C2H4N2S2 (space group P2_1/c), at 3 GPa
functional: r2SCAN+D3(BJ)
mean atomic volume: 10.5 Å³/atom

Ba2ZnAl (space group Imm2)
functional: DFT-r2SCAN
mean atomic volume: 32.7 Å³/atom

WO3 (space group P6322)
functional: DFT-PBEsol
mean atomic volume: 11.9 Å³/atom
experimental value: WO3 (P21/c): volume 13.22 Å³/atom (diffraction)

CsTcF6 (space group R-3m)
functional: DFT-PBEsol
remark: doubtful: two programs disagree under PBEsol
mean atomic volume: 18.1 Å³/atom